First-principles data

1. germanium selenide, freestanding sheet, biaxially strained in plane by +1.5%: DFT (PBEsol) mean distance to the nearest neighbour 2.502 Å, height between the outermost atoms 2.616 Å, shortest distance from Se to its first shell of neighbours 2.502 Å, longest distance from Se to its first shell of neighbours 2.675 Å
2. A15 trichromium silicide: DFT (PBEsol) volume 11.1 Å³/atom [experiment: volume = 11.81 Å³/atom (diffraction)]
3. Rb3BrI2 (space group P-3m1, no. 164): WC hole mass (harmonic mean over directions) 1.305 m_e
4. wurtzite boron phosphide (space group P63mc, no. 186), uniaxial strain ∥ [11-20]: -1.5%: GFN1-xTB (tight binding) lowest optical phonon at the zone centre (negative if imaginary) 191.3 cm⁻¹
5. Cs6Mn2O5 (space group P42/mnm, no. 136): PBE+U magnetic moment 0.00 μB/atom
6. MnCoTe2S2 (space group Pm), +3.6% biaxial strain in the (001) plane: PET-OMat-S (machine-learned potential) energy relative to the unstrained cell 27.34 meV/atom, mean in-plane stress, positive in tension 5.523 GPa
7. Hf2ZrTiO8 (space group C222, no. 21), (001) in-plane biaxial strain of +1%: DFT (PBEsol) lowest optical phonon at the zone centre (negative if imaginary) 98.66 cm⁻¹
8. LiAlSn2O6 (space group Pmm2): SevenNet-l3i5 (machine-learned potential) (remark: without LO-TO splitting) highest zone-center phonon 893 cm-1
9. Mn6SnP4 (space group P-6m2, no. 187): DFT (PBE) volume 12.5 Å³/atom
10. fcc ruthenium: DFT (PBE) density of states within about 0.2 eV of the Fermi level 1.112 states/eV per atom, mean Fermi velocity 6.656 10⁵ m/s, shear modulus (Hill average) 187.2 GPa, Young's modulus (Hill average) 467.3 GPa, elastic constant C11 474.3 GPa, elastic constant C12 226.2 GPa [experiment: Ru (P63/mmc): shear modulus = 190.9 GPa (single crystal, 295 K); Ru (cph, P63/mmc): Young's modulus = 417 GPa]
11. BNbO4 (space group I41/amd, no. 141), sheared by +3% between the [110] and [001] axes: DFT (PBEsol) (remark: doubtful) electron effective mass 6.71 m_e
12. FeCoPtNi (space group Pmmm, no. 47), (010) in-plane biaxial strain of -0.8%: PET-OMat-S (machine-learned potential) volume 12.3 Å³/atom